DFT results

Task: estimate the DFT-r2SCAN result for orthorhombic Ba2LaNiO5 [Ima2, orthorhombic].
Answer: computed Eg^dir 1.25 eV

Q: What does DFT-r2SCAN give for tetragonal F4NaSc [I4_1/amd, tetragonal]?
A: The density is 3.50 g/cc and the cohesion energy is 5.25 eV/atom.

Task: estimate the DFT-r2SCAN result for tetragonal SeTl.
Answer: magnetic moment 0.00 Bohr magnetons per atom

Task: estimate the DFT-r2SCAN result for triclinic B4F13Na [P1, triclinic].
Answer: formation energy -3.05 eV/atom

Q: What does DFT-r2SCAN give for trigonal LiSe2Tl [P-3m1, trigonal]?
A: The magnetic moment is 0.00 Bohr magnetons per atom.

Task: estimate the r2SCAN+rVV10 result for trigonal PS3V [P-31m, trigonal].
Answer: maximum magnetic moment on an individual atom 2.23 μB, saturation magnetization 0.00 T and energy by which FM order is favored over the best competing order -284 meV per magnetic atom

Q: What does DFT-r2SCAN give for monoclinic GeMo2N8Si3 [Pm, monoclinic]?
A: The density is 5.06 g/cc.

Task: estimate the r2SCAN+rVV10 result for BiHgOBr [P4/nmm].
Answer: magnetic moment 0.00 Bohr magnetons per atom

Task: estimate the DFT-r2SCAN result for hexagonal BeSiYb [P6_3/mmc, hexagonal].
Answer: cell volume per atom 17.6 Å^3/atom

Q: What does DFT-r2SCAN give for monoclinic FeNa2O3 [Cc, monoclinic]?
A: The formation energy is -1.64 eV/atom.

Q: What does r2SCAN+rVV10 give for KCuTi2Se4 [R-3m] (remark: the magnetic order is undecided)?
A: The magnetic moment is 0.00 Bohr magnetons per atom.

Experimentally, O4RbRe (I41/a) has a density of 4.99 g/cm³ (H0_4).
Q: What does DFT-r2SCAN give for tetragonal O4RbRe [I4_1/a, tetragonal]?
A: The density is 4.95 g/cc and the cohesion energy is 5.33 eV/atom.

Q: What does r2SCAN+rVV10 give for monoclinic Cr2PbS4 [P2/m, monoclinic]?
A: The maximum magnetic moment on an individual atom is 2.79 μB, the saturation magnetization is 0.48 T and the energy by which FM order is favored over the best competing order is 6.2 meV per magnetic atom.

Q: What does DFT-PBE give for monoclinic La3O10Re2 [C2/m, monoclinic]?
A: The formation energy is -2.61 eV/atom.

Q: What does DFT-HSE06 give for trigonal Cl9Lu2Rb3 [P-3m1, trigonal]?
A: The computed Eg^dir is 6.20 eV.

Task: estimate the DD-RSH-CAM with spin-orbit coupling result for CaAl2Se4 [I422].
Answer: computed Eg^dir − Eg (DD-RSH-CAM) 0.04 eV

Task: estimate the r2SCAN+rVV10 result for orthorhombic AsSmTe [Pnma, orthorhombic] (remark: 4f moments left out).
Answer: magnetic moment 0.00 Bohr magnetons per atom

Q: What does PBE0 give for rhombohedral F3KPb [R-3, rhombohedral]?
A: The computed Eg is 6.23 eV.

Q: What does DFT-r2SCAN give for ZrMoGe [I4/mmm]?
A: The bulk modulus is 165 GPa.

Q: What does DFT-PBEsol give for cubic Cl2V [Fd-3m, cubic]?
A: The W (frontier d-orbital bandwidth) is 1.36 eV, the maximum hopping amplitude t_max of the frontier d bands is 0.209 eV and the spread of the on-site energies of the frontier d orbitals is 0.03 eV.

Task: estimate the r2SCAN+U result for monoclinic F4MnZn [P2_1/c, monoclinic].
Answer: magnetic moment 0.00 Bohr magnetons per atom

Q: What does DFT-r2SCAN give for alpha-NaS2Sb?
A: The formation energy is -0.81 eV/atom.

Q: What does DFT-HSE06 give for triclinic LiS8Sc5 [P-1, triclinic]?
A: The computed Eg is 2.22 eV.

Task: estimate the DFT-r2SCAN result for tetragonal HfNi2O4 [I4_1/a, tetragonal].
Answer: cell volume per atom 9.6 Å^3/atom

Task: estimate the DFT-r2SCAN result for cubic CoSb2Sc2 [Pn-3m, cubic].
Answer: maximum magnetic moment on an individual atom 1.21 μB, saturation magnetization 0.00 T, absolute value of the spin polarization at EF 0.0 % and energy by which FM order is favored over the best competing order -27 meV per magnetic atom

Task: estimate the r2SCAN+rVV10 result for tetragonal C2O6Th [P4_2/nmc, tetragonal].
Answer: magnetic moment 0.00 Bohr magnetons per atom

Task: estimate the DFT-r2SCAN result for trigonal Ag3O5Re [P-3, trigonal].
Answer: formation energy -0.88 eV/atom

Experimentally, Ni3TeO6 (R3) has a formation enthalpy of -1265 kJ/mol, or -1.311 eV/atom (powder, 298 K, transpiration vapour pressure).
Task: estimate the DFT-r2SCAN result for Ni3TeO6 [R3].
Answer: formation energy -1.18 eV/atom

Task: estimate the r2SCAN+rVV10 result for rhombohedral Cl3CrK4Se2 [R-3m, rhombohedral].
Answer: formation energy -1.78 eV/atom

Q: What does DFT-r2SCAN give for GdAgAu [I4mm]?
A: The formation energy is -0.58 eV/atom.

Task: estimate the DFT-r2SCAN result for tetragonal LuO4Pa [I4_1/amd, tetragonal].
Answer: formation energy -3.98 eV/atom

Task: estimate the r2SCAN+rVV10 result for orthorhombic EuHgS4Sn [Ama2, orthorhombic].
Answer: maximum magnetic moment on an individual atom 6.81 μB, saturation magnetization 0.00 T and energy by which FM order is favored over the best competing order -2 meV per magnetic atom